In the lab, AlRu (Pm-3m) shows a melting point of 2306 K.
Task: estimate the GGA-PBEsol result for B2 AlRu (space group Pm-3m).
Answer: mean density of states in a window of roughly ±0.2 eV centred on E_F 0.778 states/eV per atom, average band velocity magnitude at E_F 5.671 10⁵ m/s and m.p. 2522 K

Task: estimate the GGA-PBEsol result for ordered Sn0.5Si2Ge1.5C (space group Cm, no. 8) (-1% uniaxial strain along [001]).
Answer: mean density of states in a window of roughly ±0.2 eV centred on E_F 0.067 states/eV per atom, E(ε) − E(0) 1.221 meV/atom and stress along the uniaxial loading direction (positive for tension) -2.235 GPa

Task: estimate the GGA-PBEsol result for Al4NiRu (space group R-3m, no. 166) (on the lattice of RuNiSi4).
Answer: mean density of states in a window of roughly ±0.2 eV centred on E_F 0.501 states/eV per atom

Q: What does r²SCAN give for MoZrCN (space group P3m1, no. 156)?
A: The mean density of states in a window of roughly ±0.2 eV centred on E_F is 0.672 states/eV per atom and the average band velocity magnitude at E_F is 3.363 10⁵ m/s.

Task: estimate the DFT-LDA result for Mo3LiS6 (space group P-3m1, no. 164).
Answer: mean density of states in a window of roughly ±0.2 eV centred on E_F 0.561 states/eV per atom

Task: estimate the GGA-PBE result for rock-salt SiC (space group Fm-3m, no. 225).
Answer: mean density of states in a window of roughly ±0.2 eV centred on E_F 0.164 states/eV per atom, average band velocity magnitude at E_F 5.341 10⁵ m/s and ΔE relative to the ZB phase 742.0 meV/atom

Q: What does DFT-LDA give for ordered CdSe0.2Te0.8 (space group I4/mmm, no. 139) (-1% uniaxial strain along [110])?
A: The mean density of states in a window of roughly ±0.2 eV centred on E_F is 0.429 states/eV per atom.

Task: estimate the DFT-LDA result for NbW4 (space group Fmmm).
Answer: mean density of states in a window of roughly ±0.2 eV centred on E_F 0.420 states/eV per atom